- orthorhombic hafnium tin oxide (HfSnO$_{4}$) (Cmmm, No. 65), (010)-oriented surface, 13.8 Å film: DFT-PBE mean distance to the nearest neighbour 2.038 Å, distance between the film's outermost nuclei 13.27 Å, shortest distance between two atoms 1.984 Å
- trigonal cadmium zinc oxide (CdZn$_{2}$O$_{3}$) (P3m1, No. 156), point defect In$_{Cd}$ (site 2 of 2), 1 in 6: DFT-PBEsol lattice constant a 3.311 Å, lattice constant c 16.63 Å, mean distance from the doped site to its 4 nearest neighbours 2.066 Å, change in volume per atom -0.105 %
- hexagonal ZrSSe (P$\bar{6}$m2, No. 187), point defect V$_{Zr}$ (q = 0) (next to 6 S), 24-atom cell, from the pure elements: PBE+D3(BJ) formation energy 6.62 eV
- hexagonal WMoS$_{2}$Se$_{2}$ (P$\bar{6}$m2, No. 187), point defect Br$_{S}$, 1 in 8: DFT (LDA) (remark: doubtful: it includes the strain energy of another functional's geometry) substitution energy 1.72 eV
- chalcopyrite-type ZnSnSb$_{2}$ (110), 8.9 Å film: DFT-r2SCAN calculated smallest direct gap 0.761 eV; vs experiment: bulk ZnSnSb2 (I-42d): band gap 0.4 eV
- monoclinic Hf$_{3}$ZrNb$_{2}$C$_{3}$N$_{3}$ (Pm, No. 6): DFT-PBEsol mean distance from Hf to its 6 nearest neighbours 2.253 Å, mean distance from Zr to its 6 nearest neighbours 2.287 Å
- monoclinic ordered Hf$_{0.5}$Zr$_{0.5}$O$_{2}$ (001) (P2$_{1}$, No. 4), 15.8 Å film: MACE-MPA-0 (machine-learned potential) surface energy 2.04 J/m²
- RuO2 (P42/mnm), (001) surface, 7.7 Å film: DFT-PBE density of states within about 0.2 eV of the Fermi level 0.516 states/eV per atom